| compound | symmetry | system | functional | remark | result | experimental value |
|---|---|---|---|---|---|---|
| Ga7N3SbAs3 | R3, rhombohedral | - | DFT (PBEsol) | doubtful: the gap is so narrow that the bands may be inverted | mh* (harmonic average over directions) 0.795 mₑ | - |
| Sr4TeSeH4 | P2/m, monoclinic | - | DFT (PBEsol) | doubtful: it relaxed to a cell whose proportions differ from the given one's by over 8% | mh* (harmonic average over directions) 0.767 mₑ; energy of mixing ΔE_mix (reference states: Sr2TeH2 and Sr2SeH2, both in space group I4/mmm) 10.60 meV/atom | - |
| Fr2Li2ZnHgSe4 | C222 | - | DFT (PBEsol) | - | mh* (harmonic average over directions) 0.392 mₑ; Voigt–Reuss–Hill shear modulus 17.18 GPa; Hill-averaged Young's modulus 42.55 GPa; highest zone-center phonon frequency of the computed cell 344.6 cm⁻¹; energy of mixing ΔE_mix (reference states: FrLiHgSe2 and FrLiZnSe2, both in space group I-4m2) -5.926 meV/atom; Poisson's ratio (Voigt–Reuss–Hill average) 0.238 | - |
| ordered Cs0.5Rb0.5VN2 | F-43m, cubic | - | rMS-RPBEl | doubtful | mh* (harmonic average over directions) 0.290 mₑ | - |
| ordered Ca2Si0.5Ge0.5O4 | Cmmm, orthorhombic | - | HLE17 | doubtful | mh* (harmonic average over directions) 1.562 mₑ | - |
| ordered Hg0.4Zn0.6Te | Cm, monoclinic | - | EV93 | - | mh* (harmonic average over directions) 0.165 mₑ | - |
| Li6TaNb4VCo6Al6 | P1, triclinic | - | DFT (r2SCAN) | doubtful: the gap is so narrow that the bands may be inverted | mh* (harmonic average over directions) 0.846 mₑ | - |
| HfSnS4 | C2/c, monoclinic | - | r2SCAN+D3(BJ) | - | mh* (harmonic average over directions) 0.803 mₑ | - |
| Y2S2Se | Immm, orthorhombic | - | HSEsol | doubtful | mh* (harmonic average over directions) 0.654 mₑ | - |
| SnTe | Pnma | - | r2SCAN+rVV10 | doubtful: the gap is so narrow that the bands may be inverted | mh* (harmonic average over directions) 0.227 mₑ | SnTe (cubic, Fm-3m): hole mass 0.13 m_e (first valence band) |
| Na2Li2PbSb2 | R-3m, rhombohedral | - | DFT (r2SCAN) | - | mh* (harmonic average over directions) 0.465 mₑ | - |
| ZrS3 | P21/m | - | rev-vdW-DF2 | - | mh* (harmonic average over directions) 0.680 mₑ; Voigt–Reuss–Hill shear modulus 24.69 GPa; Hill-averaged Young's modulus 61.87 GPa; Poisson's ratio (Voigt–Reuss–Hill average) 0.253 | hole mass 0.87 m_e (along b, nano-ARPES) |
| Ba2La2CoTe2O12 | R-3, rhombohedral | - | DFT (r2SCAN) | doubtful | mh* (harmonic average over directions) 7.305 mₑ | - |
| K2MgSnTe4 | I-42m, tetragonal | - | revTPSS | - | mh* (harmonic average over directions) 0.639 mₑ | - |
| MgZnSi2O6 | C2/c | - | r2SCAN-L | doubtful | mh* (harmonic average over directions) 6.222 mₑ | - |
| CuAlF6 | R-3, rhombohedral | - | DFT (PBEsol) | doubtful | mh* (harmonic average over directions) 5.454 mₑ | - |
| Na2ZnPH | P2_1/m, monoclinic | - | DFT (r2SCAN) | doubtful | mh* (harmonic average over directions) 0.464 mₑ | - |
| GaS2 | P-1, triclinic | sheet, 1 layer | r2SCAN+D3(BJ) | - | mh* (harmonic average over directions) 2.602 mₑ | - |
| Rb2KNb3O9 | P3m1, trigonal | - | DFT (r2SCAN) | doubtful | mh* (harmonic average over directions) 1.736 mₑ | - |
| ordered BeZn0.5Cd0.5S0.5Te1.5 | C2, monoclinic | - | HLE16 | - | mh* (harmonic average over directions) 0.447 mₑ | - |
| KCaSbI6 | P312 | - | DFT (r2SCAN) | doubtful | mh* (harmonic average over directions) 6.155 mₑ | - |
| LiO2Cl | P4_2/ncm, tetragonal | sheet, 2 layers | r2SCAN+D3(BJ) | - | mh* (harmonic average over directions) 3.218 mₑ | - |
| Al2SiSe | I-42d, tetragonal | - | HSE12 | - | mh* (harmonic average over directions) 0.536 mₑ | - |
| Lu2Cu2SrPbSe6 | Amm2 | - | DFT (r2SCAN) | doubtful | mh* (harmonic average over directions) 1.264 mₑ | - |